Simulation summary

When RuNi3Si8 (Pm-3m) (+0.8% biaxial strain in the (001) plane) is calculated with r2SCAN, the density is 5.146 g/cm³, the mean distance to the nearest neighbour is 2.350 Å, the shortest distance from Ru to its first shell of neighbours is 2.405 Å, the longest distance from Ru to its first shell of neighbours is 2.405 Å and the strain normal to the (001) plane is -1.142 %. When TiRhCu2 (P4/mmm) is calculated with PET-MAD-S 1.6 (machine-learned potential), the energy of formation is -0.4 eV per atom. We ran OFR2 on cubic TiCrNiAl (F-43m, #216) and found that its theoretical band gap is 0.0 eV. We ran optB88-vdW on rhombohedral KNaPb2Br6 (R3, #146) (+1.6% [1-100] uniaxial strain) and found that its theoretical band gap is 2.8 eV. We ran HSE06 on calcium ferrite-type SrIn2O4 (uniaxial [001] strain of +2.4%, laterally clamped) and found that its theoretical smallest direct gap is 3.395 eV. Experimentally, unstrained SrIn2O4 (tunnel structure, Pnma) has a band gap of 3.6 eV. When Sc2TiZn6 (P6/mmm) is calculated with MACE-MPA-0 (machine-learned potential), the elastic constant C44 is 47.35 GPa, the Poisson's ratio (Hill average) is 0.225, the longitudinal speed of sound in a polycrystal is 5.133 km/s, the transverse speed of sound in a polycrystal is 3.059 km/s and the elastic Debye temperature is 395.2 K. When PbHg3Te4 (P-43m) is calculated with PET-MAD-S 1.6+D3(BJ) (machine-learned potential), the elastic constant C11 is 41.40 GPa, the elastic constant C12 is 33.68 GPa and the elastic constant C44 is -2.03 GPa. We ran PBEsol on Sr2AlNbO6 (Fm-3m) (+3% biaxial strain in the (111) plane) and found that its volume is 12 Å³ per atom. We ran PET-OMat-S (machine-learned potential) on tetragonal NbNi (P4/mmm, #123) and found that its bulk modulus is 178 GPa. We ran PBEsol+SOC on Co5IrNi3 (P31m) (remark: doubtful: it includes the strain energy of another functional's geometry) and found that its energy of mixing from Ir2Ni and Co2Ni in the P-3m1 structure is 11.39 meV/atom. When cubic Hg3Se2Cl2 (I213, #199) is calculated with PBEsol+D3(BJ), the theoretical band gap is 1.8 eV. In the lab, it shows a band gap of 3.2 eV (diffuse reflectance). When orthorhombic DyWO4 (Cmmm, #65) is calculated with PBEsol+SOC, the density of states within about 0.2 eV of the Fermi level is 1.047 states/eV per atom, the largest spin moment on one atom is 4.621 μB and the largest orbital moment on one atom, in size is 2.877 μB.